DFT results

DFT-PBE gives MnFeIr2 (P4/mmm, No. 123) a largest atom-resolved magnetic moment of 2.57 Bohr magnetons, a saturation magnetisation μ_0M_s of 0.00 T, a magnitude of the spin polarisation of the Fermi-level density of states of 0.0 % and an energy gain of the FM state over the most stable alternative spin configuration of -184 meV per magnetic atom.
hybrid DFT (HSE06) predicts that rock-salt EuSe has a largest atom-resolved magnetic moment of 6.92 Bohr magnetons, a saturation magnetisation μ_0M_s of 1.36 T and an energy gain of the FM state over the most stable alternative spin configuration of 2 meV per magnetic atom. Experimentally, it has an ordered moment of 6.96 μB (NaCl type, for Eu, extrapolated to 0 K) and a saturation magnetisation of 1.32 T.
DFT (r2SCAN) predicts that NaLiSrFeN2 (P-4n2, No. 118) has a largest atom-resolved magnetic moment of 1.92 Bohr magnetons, a saturation magnetisation μ_0M_s of 0.00 T, a magnitude of the spin polarisation of the Fermi-level density of states of 0.0 % and an energy gain of the FM state over the most stable alternative spin configuration of -13.5 meV per magnetic atom.
r2SCAN+rVV10 predicts that MnF4 (Fdd2, No. 43) (remark: the magnetic order is undecided) has a largest atom-resolved magnetic moment of 2.31 Bohr magnetons, a saturation magnetisation μ_0M_s of 0.57 T and an energy gain of the FM state over the most stable alternative spin configuration of 0.1 meV per magnetic atom.
DFT (r2SCAN) predicts that CeIn (Pm-3m, No. 221) has a largest atom-resolved magnetic moment of 0.92 Bohr magnetons, a saturation magnetisation μ_0M_s of 0.19 T, a magnitude of the spin polarisation of the Fermi-level density of states of 21 % and an energy gain of the FM state over the most stable alternative spin configuration of 1 meV per magnetic atom.
PBE+U gives MnV2O5 (P-1, No. 2) a largest atom-resolved magnetic moment of 4.03 Bohr magnetons, a saturation magnetisation μ_0M_s of 0.93 T and an energy gain of the FM state over the most stable alternative spin configuration of 14 meV per magnetic atom.
DFT (r2SCAN) gives VRh3Ge2 (Pmc2_1, No. 26) a largest atom-resolved magnetic moment of 1.97 Bohr magnetons, a saturation magnetisation μ_0M_s of 0.36 T, a magnitude of the spin polarisation of the Fermi-level density of states of 21 % and an energy gain of the FM state over the most stable alternative spin configuration of 3 meV per magnetic atom.
DFT (r2SCAN) gives Ba3Mn2Ni4As6 (I4mm, No. 107) a largest atom-resolved magnetic moment of 4.00 Bohr magnetons, a saturation magnetisation μ_0M_s of 0.00 T, a magnitude of the spin polarisation of the Fermi-level density of states of 0.0 % and an energy gain of the FM state over the most stable alternative spin configuration of -365 meV per magnetic atom.
DFT (r2SCAN) predicts that SrNi2Pd3 (P6/mmm, No. 191) has a largest atom-resolved magnetic moment of 0.81 Bohr magnetons, a saturation magnetisation μ_0M_s of 0.24 T, a magnitude of the spin polarisation of the Fermi-level density of states of 70 % and an energy gain of the FM state over the most stable alternative spin configuration of 9 meV per magnetic atom.
DFT (r2SCAN) gives BaCaCuMnO5 (P4/nmm, No. 129) (remark: the magnetic order is undecided) a largest atom-resolved magnetic moment of 2.27 Bohr magnetons, a saturation magnetisation μ_0M_s of 0.00 T and an energy gain of the FM state over the most stable alternative spin configuration of -0.6 meV per magnetic atom.
DFT (r2SCAN) predicts that CsCrCl3 (Pm-3m, No. 221) has a largest atom-resolved magnetic moment of 3.58 Bohr magnetons, a saturation magnetisation μ_0M_s of 0.36 T, a magnitude of the spin polarisation of the Fermi-level density of states of 100 % and an energy gain of the FM state over the most stable alternative spin configuration of 63 meV per magnetic atom. In the lab, CsCrCl3 (phase not stated) shows an ordered moment of 3.2 μB (for Cr, neutron diffraction).
r2SCAN+rVV10 gives Ba2V3O9 (P21) a largest atom-resolved magnetic moment of 0.69 Bohr magnetons, a saturation magnetisation μ_0M_s of 0.00 T and an energy gain of the FM state over the most stable alternative spin configuration of -3 meV per magnetic atom.
r2SCAN+U gives Ag2AlCrO4 (R-3m, No. 166) a largest atom-resolved magnetic moment of 2.40 Bohr magnetons, a saturation magnetisation μ_0M_s of 0.00 T and an energy gain of the FM state over the most stable alternative spin configuration of -20 meV per magnetic atom.
DFT-PBE gives dwornikite (NiSO4·H2O) a largest atom-resolved magnetic moment of 1.60 Bohr magnetons, a saturation magnetisation μ_0M_s of 0.00 T and an energy gain of the FM state over the most stable alternative spin configuration of -10 meV per magnetic atom.
r2SCAN+U gives RbCr2F6 (P2/m) a largest atom-resolved magnetic moment of 3.07 Bohr magnetons, a saturation magnetisation μ_0M_s of 0.00 T and an energy gain of the FM state over the most stable alternative spin configuration of -7 meV per magnetic atom.
DFT (r2SCAN) gives ZnFe2S4 (I-4, No. 82) a largest atom-resolved magnetic moment of 3.41 Bohr magnetons, a saturation magnetisation μ_0M_s of 0.00 T and an energy gain of the FM state over the most stable alternative spin configuration of -495.6 meV per magnetic atom.
r2SCAN+U predicts that YCrO3 (R3c) has a largest atom-resolved magnetic moment of 2.37 Bohr magnetons, a saturation magnetisation μ_0M_s of 0.00 T and an energy gain of the FM state over the most stable alternative spin configuration of -31 meV per magnetic atom. Measurements on YCrO3 (Pnma) find an ordered moment of 2.45 μB (for Cr, at 12 K, by neutron diffraction, on a powder).
r2SCAN+U predicts that MgMn2Fe3O8 (Cm) has a largest atom-resolved magnetic moment of 4.13 Bohr magnetons, a saturation magnetisation μ_0M_s of 1.07 T and an energy gain of the FM state over the most stable alternative spin configuration of -139 meV per magnetic atom.
DFT (r2SCAN) predicts that K3SrFeO3 (Cmcm) has a largest atom-resolved magnetic moment of 2.50 Bohr magnetons, a saturation magnetisation μ_0M_s of 0.00 T and an energy gain of the FM state over the most stable alternative spin configuration of -13 meV per magnetic atom.
DFT-PBE predicts that Mn3Co2NiP3 (Amm2, No. 38) has a largest atom-resolved magnetic moment of 2.63 Bohr magnetons, a saturation magnetisation μ_0M_s of 0.96 T, a magnitude of the spin polarisation of the Fermi-level density of states of 65 % and an energy gain of the FM state over the most stable alternative spin configuration of 81 meV per magnetic atom.
DFT-PBE predicts that Li5FeO4 (Aea2) has a largest atom-resolved magnetic moment of 3.49 Bohr magnetons, a saturation magnetisation μ_0M_s of 0.00 T and an energy gain of the FM state over the most stable alternative spin configuration of -10 meV per magnetic atom.
DFT (r2SCAN) gives Co3Ni4H3 (R3, No. 146) a largest atom-resolved magnetic moment of 1.86 Bohr magnetons, a saturation magnetisation μ_0M_s of 1.06 T, a magnitude of the spin polarisation of the Fermi-level density of states of 55 % and an energy gain of the FM state over the most stable alternative spin configuration of 87 meV per magnetic atom.
DFT (r2SCAN) predicts that orthorhombic Mn2B (Fddd) has a largest atom-resolved magnetic moment of 2.55 Bohr magnetons, a saturation magnetisation μ_0M_s of 0.00 T, a magnitude of the spin polarisation of the Fermi-level density of states of 0.0 % and an energy gain of the FM state over the most stable alternative spin configuration of -316 meV per magnetic atom.
r2SCAN+U gives Ruddlesden–Popper SrGd2Fe2O7 (P4_2/mnm, No. 136) a largest atom-resolved magnetic moment of 6.84 Bohr magnetons, a saturation magnetisation μ_0M_s of 0.00 T and an energy gain of the FM state over the most stable alternative spin configuration of -137 meV per magnetic atom.
DFT (r2SCAN) gives Mo4Co2N (Fd-3m) (remark: the magnetic order is undecided) a largest atom-resolved magnetic moment of 1.11 Bohr magnetons, a saturation magnetisation μ_0M_s of 0.30 T, a magnitude of the spin polarisation of the Fermi-level density of states of 10 % and an energy gain of the FM state over the most stable alternative spin configuration of 0.0 meV per magnetic atom.
DFT (r2SCAN) predicts that LaGdMoO6 (C222, No. 21) has a largest atom-resolved magnetic moment of 6.85 Bohr magnetons, a saturation magnetisation μ_0M_s of 0.00 T and an energy gain of the FM state over the most stable alternative spin configuration of -2 meV per magnetic atom.
r2SCAN+rVV10 gives TlBiFe2O5 (P4/mmm, No. 123) a largest atom-resolved magnetic moment of 3.56 Bohr magnetons, a saturation magnetisation μ_0M_s of 0.00 T and an energy gain of the FM state over the most stable alternative spin configuration of -388.3 meV per magnetic atom.
r2SCAN+rVV10 gives LaCrOsO6 (P-31c, No. 163) (remark: the magnetic order is undecided) a largest atom-resolved magnetic moment of 2.16 Bohr magnetons, a saturation magnetisation μ_0M_s of 0.50 T, a magnitude of the spin polarisation of the Fermi-level density of states of 100 % and an energy gain of the FM state over the most stable alternative spin configuration of 1.2 meV per magnetic atom.
DFT-PBE gives La2MgFeO6 (I4/m, No. 87) a largest atom-resolved magnetic moment of 1.56 Bohr magnetons, a saturation magnetisation μ_0M_s of 0.20 T, a magnitude of the spin polarisation of the Fermi-level density of states of 100 % and an energy gain of the FM state over the most stable alternative spin configuration of 12 meV per magnetic atom.
r2SCAN+rVV10 gives UNpSe5 (P4_2mc, No. 105) a largest atom-resolved magnetic moment of 3.60 Bohr magnetons, a saturation magnetisation μ_0M_s of 0.41 T, a magnitude of the spin polarisation of the Fermi-level density of states of 71 % and an energy gain of the FM state over the most stable alternative spin configuration of 5 meV per magnetic atom.
DFT-PBE predicts that LaCr2Ge2 (I4/mmm) has a largest atom-resolved magnetic moment of 2.62 Bohr magnetons, a saturation magnetisation μ_0M_s of 0.00 T, a magnitude of the spin polarisation of the Fermi-level density of states of 0.0 % and an energy gain of the FM state over the most stable alternative spin configuration of -217 meV per magnetic atom.
DFT (r2SCAN) gives CsMn4AsS3 (Amm2, No. 38) a largest atom-resolved magnetic moment of 3.91 Bohr magnetons, a saturation magnetisation μ_0M_s of 0.00 T and an energy gain of the FM state over the most stable alternative spin configuration of -473 meV per magnetic atom.